1. AlNb6Pt in #200, Zn-for-Al substitution (ZnAl), site fraction 1/4: r²SCAN a-axis length 5.172 Å, average distance from the dopant site to its 12 nearest neighbors 2.924 Å, relative change in volume per atom -0.161 %
2. Al4As3Ga2Sb3 in #6: r²SCAN a-axis length 7.252 Å, unit cell dimension b 4.186 Å, unit cell dimension c 10.27 Å
3. Ga3Sc5 in #12, Lu-for-Sc substitution (LuSc) (site 3 of 4), site fraction 1/20: r²SCAN a-axis length 8.062 Å, unit cell dimension b 13.99 Å, unit cell dimension c 5.963 Å, average distance from the dopant site to its 15 nearest neighbors 3.356 Å, relative change in volume per atom 0.564 %
4. Al3Ga5Sb8 in #35: r²SCAN a-axis length 8.707 Å, unit cell dimension b 8.707 Å, unit cell dimension c 12.27 Å
5. B4Fe in #194, O-for-B substitution (OB) (7-fold site), site fraction 1/32: GGA-PBEsol a-axis length 2.858 Å, unit cell dimension c 10.06 Å, average distance from the dopant site to its 7 nearest neighbors 2.035 Å, relative change in volume per atom 1.923 %
6. Pb3O4 in P42/mbc: HSE a-axis length 8.945 Å, unit cell dimension c 6.609 Å; vs measured: a = 8.811, c = 6.563 Å
7. AlAs4Ga7P4 in #156: r²SCAN a-axis length 3.919 Å, unit cell dimension c 25.86 Å
8. As3GaIn4Sb2 in #8: r²SCAN a-axis length 14.55 Å, unit cell dimension b 4.383 Å, unit cell dimension c 10.72 Å, volumetric mass density 5.564 g/cm^3, mean NN distance 2.621 Å, β (conventional cell) 119.5 deg
9. Ta4AlC3 in P63/mmc, Zr substituting for Al, 25% Zr: r²SCAN a-axis length 3.127 Å, unit cell dimension c 24.55 Å, average distance from the dopant site to its 12 nearest neighbors 3.154 Å, relative change in volume per atom 1.724 %
10. O4TiV in #29, Cr-for-vanadium substitution (Cr_V), 12.5% Cr doping: HSE (remark: doubtful: the cells may differ in a second way, such as a distortion that only some of them made, so their differences needn't come from the stated change) a-axis length 5.099 Å, unit cell dimension b 5.395 Å, unit cell dimension c 9.101 Å, average distance from the dopant site to its 6 nearest neighbors 1.967 Å, relative change in volume per atom 0.411 %
11. LaMn2NSi in #63, Bi-for-Mn substitution (BiMn), site fraction 1/12: GGA-PBEsol (remark: not the ground state; doubtful) a-axis length 3.921 Å, unit cell dimension b 10.90 Å, unit cell dimension c 6.942 Å, average nearest-neighbor distance at the doped site 2.639 Å, relative change in volume per atom 5.332 %
12. SrCuNiP2 in I-4m2, Co substituting for Ni, 1 in 5: r²SCAN a-axis length 4.031 Å, unit cell dimension c 9.770 Å, average distance from the dopant site to its 4 nearest neighbors 2.286 Å, relative change in volume per atom 0.287 %